First-principles data

1. FeCoPI, sheet, +3% biaxial strain in its plane: rSCAN DOS near EF (about ±0.2 eV) 0.714 states/eV per atom
2. Li2HAsS4 in P1, triclinic: r2SCAN orientationally averaged effective hole mass (harmonic average) 1.532 mₑ
3. Ba2PtPdSn4 in Amm2, orthorhombic: r2SCAN cell parameter a 7.745 Å, unit-cell edge length b 4.446 Å, length of lattice vector c 12.85 Å, calculated density 7.886 g/cm3, average nearest-neighbor distance ⟨dNN⟩ 2.956 Å
4. oxammite (C2H10N2O5), under an applied pressure of 8 GPa: LAK effective mass of electrons 1.39 mₑ
5. Mo7Ni in Im-3m, cubic: PBEsol (remark: without LO-TO splitting) ω_max(Γ) 274 cm⁻¹
6. BaCaPb in Pnma, -0.5% biaxial strain in the (100) plane: r2SCAN energy relative to the unstrained structure 0.503 meV atom⁻¹, mean in-plane normal stress in the tension-positive convention -0.309 GPa
7. PbSn2ZnTe4 in P4mm, tetragonal, under an applied pressure of 8 GPa: r2SCAN relative change in volume ΔV/V0 -13.46 %
8. MgVO3 in Cmcm, orthorhombic, -2% (010) biaxial strain: MACE-MPA-0 (machine-learned potential) cell volume per atom 14.3 Å³ per atom; vs expt.: unstrained MgVO3 (Cmmm): volume = 13.88 Å³/atom (diffraction)
9. Sc2Fe2CoAl in C2/m, +2% biaxial strain in the (100) plane: r2SCAN DOS near EF (about ±0.2 eV) 0.629 states/eV per atom, degree of spin polarisation around EF -9.56 %, largest local spin magnetic moment μ_spin 2.223 μB
10. MgSc2Se4 in P-42m, tetragonal: PBEsol total (electronic + ionic) dielectric constant 8.9
11. TiAl2 in I4_1/amd, tetragonal, +3% (001) biaxial strain: PET-OMAD-S (machine-learned potential) energy relative to the unstrained structure 17.12 meV atom⁻¹, mean in-plane normal stress in the tension-positive convention 5.523 GPa
12. Ni2SiO4 in Fd-3m: PBEsol+DMFT largest paramagnetic-state d-shell local moment at long times 1.877 μB, max. d-shell μ_inst 1.909 μB
13. PbGe2Cl6 in C2/m, monoclinic, -1% axial strain in the [100] direction: rev-vdW-DF2 orientationally averaged effective hole mass (harmonic average) 3.055 mₑ
14. Nd2Ru2Al in Immm, orthorhombic, under an applied pressure of 5 GPa: r2SCAN calculated band gap 0.00 eV
15. ordered PuAs0.75P0.25 in Pm-3m, cubic, +1% (001) biaxial strain: AM05 calculated band gap 0.00 eV
16. Ge6S3Se2Te in Cm, +1.2% biaxial strain in the (001) plane: PET-OMAD-S (machine-learned potential) energy relative to the unstrained structure 1.746 meV atom⁻¹, mean in-plane normal stress in the tension-positive convention 1.077 GPa